DFT results

CaLuCo2C2 (P-4m2), (001) surface / r2SCAN / work function: 2.49 eV
Mo1 O8 V2 (Pmmn, No. 59) / r²SCAN+rVV10 / V/N: 12.9 Å³ per atom; vs measured: Mo1 O8 V2 (Cmm2): volume 13.18 Å³/atom (diffraction)
V6SiC3 (P21/m) / r2SCAN / bulk elastic modulus: 244 GPa
Cu2 O4 Sn1 Zn1 (P21, No. 4) / r²SCAN+rVV10 / V/N: 12.3 Å³ per atom
Ta4Ge (C2) / r2SCAN / V/N: 17.8 Å³ per atom
Mn3 S5 Zr1 (C2/m, No. 12) / r²SCAN+rVV10 / crystallographic density Dx: 4.34 g/cc / decomposition energy (negative if stable): 12 meV/atom / cohesive energy: 4.85 eV/atom
Ba1 Lu2 S4 (Pnma, No. 62) / r2SCAN / formation energy: -2.43 eV/atom
Al1 Au1 (P63/mmc, No. 194) / the learned potential PET-MAD, at its own relaxed structure and not DFT's / equilibrium volume predicted by a machine-learned interatomic potential: 18.45 Å³ per atom / E_f (MLIP energies, MLIP-relaxed geometries): -0.308 eV/atom / ΔE_MLIP vs. competing phases (all phases MLIP-relaxed): 93 meV/atom; vs measured: Al1 Au1 (β): formation enthalpy -77.4 kJ/mol
Cu2 Fe1 Lu3 O7 (P3m1, No. 156) / r²SCAN+U / bulk elastic modulus: 152 GPa
O2 Po1 (Fm-3m, No. 225) / r2SCAN / bulk elastic modulus: 185 GPa
O5 Ru1 Zn3 (Pmn21, No. 31) / r2SCAN / net magnetic moment μ: 0.00 μB per atom
K3Ag3As2 (R-3m) / r²SCAN+rVV10 / V/N: 26.9 Å³ per atom; vs measured: volume 27.64 Å³/atom (diffraction)
Al3 Be7 Co6 (P4/mmm, No. 123) / r2SCAN / V/N: 9.5 Å³ per atom
Fe1 Ru1 Y2 (I4/mmm, No. 139) / r2SCAN / crystallographic density Dx: 6.76 g/cc / decomposition energy (negative if stable): 199 meV/atom / cohesive energy: 4.85 eV/atom / DOS at the Fermi level: 0.43 per eV per atom
Ag1 Cr1 S2 (P63mc, No. 186) / r2SCAN / largest altermagnetic splitting between spin-up and spin-down bands: 0.17 eV / energy by which the lowest altermagnetic ordering is favored over its best non-AM competitor: 1.9 meV per magnetic atom
Bi2 Ge2 S5 (P21/m, No. 11) / r²SCAN+rVV10 / formation energy: -0.35 eV/atom